Simulation summary

compound	symmetry	system	experimental value	functional	result
Zr2HIBr5	Amm2	species: H2, start: crystal	-	optB86b-vdW	mass that it can give off as H2 0.14 %
AlO(OH)	Pmn21	-	volume 7.05 Å³/atom (diffraction)	r2SCAN	volume 7.1 Å³ per atom
Mo$_{3}$SiP$_{2}$	P$\bar{6}$2m	-	-	r2SCAN	magnetic moment 0.00 μB per atom
NaLa$_{5}$Ti$_{5}$O$_{18}$ (sodium lanthanum titanium oxide)	R3	-	-	DD-RSH-CAM with spin-orbit coupling	theoretical band gap 5.15 eV
Ta6NbSb	Pm-3	-	-	r2SCAN	volume 18.4 Å³ per atom
Li-Ca-Ga compound LiCa$_{2}$Ga	Fm$\bar{3}$m	-	-	PBEsol	density 2.57 g/cm³; states at Fermi level 0.62 per eV per atom
Sr-Ni-In compound SrNiIn$_{2}$	Cmcm	-	-	r2SCAN	formation energy -0.41 eV per atom
Mg-Au-Pb compound Mg$_{6}$AuPb$_{2}$	P$\bar{6}$2m	-	-	linear response in PBEsol	electron-phonon coupling λ 0.39
Li$_{3}$TaSe$_{4}$ (lithium tantalum selenide)	P$\bar{4}$3m	-	-	r2SCAN+rVV10 with independent particles and HSE06's gap, at long wavelengths	long-wave birefringence by independent particles 0.000; long-wave refractive index by independent particles 2.04
Cs2Se	Pnma	-	-	HSE06	theoretical band gap 2.91 eV
CsSiBr$_{3}$	P2$_{1}$/m	-	-	r2SCAN+rVV10	formation energy -1.13 eV per atom
Sc$_{2}$CI$_{2}$	P$\bar{3}$m1	-	-	r2SCAN+rVV10	formation energy -1.10 eV per atom